Calculations on WTa2B2 (P4/mbm) with HSE06 yield a computed band gap E_g of 0.00 eV.

Calculations on Hg2Cd3S4Te (Imm2) with HISS+SOC yield a computed band gap E_g of 0.92 eV.

With AM05, we obtain for NaCl-type BaO a computed band gap E_g of 2.03 eV. Measurements on BaO (Fm-3m) find a band gap of 4.0 eV (rocksalt).

Calculations on Al2NP (P3m1) ((11-20) in-plane biaxial strain of +1.6%) with PBEsol yield a computed band gap E_g of 0.00 eV.

Calculations on NiZrTi (I4mm) with HSE06 yield a computed band gap E_g of 0.00 eV.

With HISS, we obtain for SnPb3S4 (P4/mmm) (remark: doubtful: differences from other cells or methods may come from unequal k-meshes, smearings or other settings) a computed band gap E_g of 0.43 eV.

With rSCAN, we obtain for ZnW2Ti3 (Cmmm) a computed band gap E_g of 0.00 eV.

With HSE12s, we obtain for IrCaSi3 (I4mm) a computed band gap E_g of 0.00 eV. In experiments on IrCaSi3 (I4mm), the band gap is 0 eV (a metal, no gap).

Calculations on WNb2ZrP4 (Pmm2) with HISS yield a computed band gap E_g of 0.00 eV.

Calculations on InSc2N3 (P-3m1) ((0001) in-plane biaxial strain of -2.4%) with GW (G0W0 from r²SCAN) yield a computed band gap E_g of 1.92 eV.

With HSE06+D3(BJ), we obtain for C6N4 (P2_1/c) a computed band gap E_g of 3.22 eV.

With B3PW91, we obtain for AlGaSc2N4 (P2/m) (+1% axial strain in the [100] direction) (remark: doubtful: the step to a band edge, which was taken from another method's bands, may not hold here) a computed band gap E_g of 2.65 eV.